When Pd5B (I4/mmm, tetragonal) (under uniaxial strain of +1.2% in the [110] direction) is calculated with PBE, the V/N is 14.3 Å^3/atom.

When NiAl (R-3m) (-0.8% uniaxial strain along [1-100]) is calculated with PBEsol, the V/N is 12.2 Å^3/atom. Experimentally, unstrained NiAl (Pm-3m) has a volume of 11.96 Å³/atom (diffraction).

We ran PBEsol on Ga2Al2SiO8 (Cm, monoclinic) ((001) biaxial strain, ε = +1.5%) and found that its V/N is 10.3 Å^3/atom.

When rhombohedral germanium telluride is calculated with PBE, the V/N is 28.2 Å^3/atom. In experiments on GeTe (Fm-3m), the volume is 27.27 Å³/atom (diffraction).

When WMoSe4 (P-6m2, hexagonal) ((0001) biaxial strain, ε = +3.6%) is calculated with GFN1-xTB (tight binding), the V/N is 20.6 Å^3/atom.

When ilmenite-type lithium niobate (R-3, rhombohedral) is calculated with revTPSS, the V/N is 11.4 Å^3/atom. When it is measured, the volume is 11.26 Å³/atom (diffraction).

When SnCdSeTe (R3m, rhombohedral) is calculated with rVV10, the V/N is 28.8 Å^3/atom.

We ran MACE-MPA-0 (machine-learned potential) on RuFeTe4 (P2/m, monoclinic) and found that its V/N is 22.5 Å^3/atom.

We ran PBE+D3(BJ) on In3GaTeSe3 (P3m1, trigonal) and found that its V/N is 29.6 Å^3/atom.

When ScCdInO4 (R3m) (at 2.5 GPa) is calculated with PBEsol, the V/N is 13.5 Å^3/atom.

When TaGe (P63/mmc) is calculated with PBE, the V/N is 22.2 Å^3/atom.

When HfTa4C2N3 (R3m) (at 8 GPa) is calculated with CHGNet 0.3.0 (machine-learned potential), the V/N is 10.9 Å^3/atom.

When HfZr2TiO8 (C222, orthorhombic) is calculated with MACE-MPA-0 (machine-learned potential), the V/N is 14.0 Å^3/atom.

When Zn2Ga3AlO8 (R-3m, rhombohedral) ((0001) biaxial strain, ε = -0.75%) is calculated with PBEsol, the V/N is 10.1 Å^3/atom.

When w-boron nitride (P63mc, hexagonal) is calculated with PBEsol, the V/N is 5.9 Å^3/atom. Experimentally, BN (F-43m) has a volume of 5.91 Å³/atom (diffraction).

We ran PBEsol on MnFePtNi9 (P4mm, tetragonal) ((110) biaxial strain, ε = -1.6%) and found that its V/N is 10.8 Å^3/atom.

We ran rigid-ion Morse (force field) on Mg2TiGeO6 (R3, rhombohedral) (external pressure of 5 GPa) and found that its V/N is 10.0 Å^3/atom.

When Pb2SSe (R-3m, rhombohedral) is calculated with CHGNet 0.3.0 (machine-learned potential), the V/N is 28.6 Å^3/atom.

When ZrTiSi2 (Pmc21, orthorhombic) is calculated with PBEsol, the V/N is 16.0 Å^3/atom.

We ran rigid-ion Morse (force field) on ZrGeSi2O8 (C2/m, monoclinic) and found that its V/N is 9.6 Å^3/atom.

We ran LDA on GaN (P-6m2) (remark: doubtful: it relaxed to a cell whose proportions differ from the given one's by over 8%) and found that its V/N is 12.6 Å^3/atom. Measurements on GaN (P63mc) find a volume of 11.52 Å³/atom (diffraction).

When Ba2TiRuO6 (C2/m, monoclinic) is calculated with PBE, the V/N is 13.6 Å^3/atom.

We ran PBEsol on ThCu4Al8 (I4/mmm, tetragonal) and found that its V/N is 15.3 Å^3/atom.

We ran PBE on copper(II) sulfide (Fm-3m, cubic) and found that its V/N is 14.7 Å^3/atom. As measured, CuS (P63/mmc) has a volume of 16.97 Å³/atom (diffraction).